Computed values

1. SiGe [R-3m]: PBE (remark: without LO-TO splitting) highest zone-center phonon frequency 458 cm⁻¹ [measured: Si0.5Ge0.5 (diamond-type random alloy, Fd-3m): highest zone-centre phonon 490 cm⁻¹ (film, 300 K, Raman scattering)]
2. LiNbO3-type LiTaO3: SevenNet-l3i5 (machine-learned potential) formation energy -2.71 eV per atom [measured: formation enthalpy -1416 kJ/mol (rhombohedral, powder, 298 K, oxide melt solution calorimetry with thermochemical cycle)]
3. FeSeO3F [P21/c]: PBE+U net magnetic moment 0.00 μB per atom
4. B2 RuAl [Pm-3m], -2.4% biaxial strain in the (001) plane: revTPSS (remark: without LO-TO splitting) highest zone-center phonon frequency 350 cm⁻¹
5. monoclinic intermetallic Ag5NiSn2 [Pm], -0.5% biaxial strain in the (100) plane: SevenNet-0 (machine-learned potential) volume 18.3 Å³ per atom
6. Ta2NbCrN4 [P3m1], -0.75% biaxial strain in the (11-20) plane: PBE net magnetic moment 0.15 μB per atom
7. orthorhombic hafnium zirconium oxide HfZr3O8 [Pmm2]: LDA lattice constant a 3.554 Å, lattice constant b 7.107 Å, lattice constant c 5.105 Å, density 7.471 g/cm³, mean distance to the nearest neighbour 2.067 Å
8. monoclinic intermetallic NiAu2AgSn4 [P2/m]: PBE volume 22.0 Å³ per atom
9. rhombohedral NiPSe3 [R3]: rev-vdW-DF2 volume 20.9 Å³ per atom
10. rhombohedral scandium aluminum oxide ScAlO3 [R32]: PBE lattice constant a 5.108 Å, lattice constant c 13.72 Å, density 3.853 g/cm³, mean distance to the nearest neighbour 1.975 Å, shortest distance from Sc to its first shell of neighbours 2.027 Å, longest distance from Sc to its first shell of neighbours 2.215 Å [measured: ScAlO3 (perovskite, Pnma): density 4.28 g/cm³]
11. layered hexagonal AlN: PET-MAD-S 1.6 (machine-learned potential) formation energy -1.55 eV per atom [measured: AlN (P63mc): formation enthalpy -75.6 kcal/mol (single crystal, 298.15 K, oxygen combustion calorimetry)]
12. hexagonal KSrCO3F [P-6m2], -0.75% uniaxial strain along [0001]: PBEsol static dielectric constant 15.6
13. Li3Sb [Fm-3m], +1.2% biaxial strain in the (111) plane: PBE calculated smallest direct gap 2.112 eV [measured: Li3Sb (Fm-3m): smallest direct gap 3.1 eV (film, optical)]
14. tungsten molybdenum selenide WMoSe4, 2D sheet, +0.5% biaxial strain in its plane: MACE-MPA-0 (machine-learned potential) energy relative to the unstrained cell 0.758 meV/atom, mean in-plane stress, positive in tension 0.754 N/m
15. CsSnClI2 [P4/mmm], at 4 GPa: PBE lattice constant a 5.973 Å, lattice constant c 5.309 Å, density 4.742 g/cm³, mean distance to the nearest neighbour 3.055 Å
16. rhombohedral intermetallic Au5Pd [R32]: PBE formation energy -0.05 eV per atom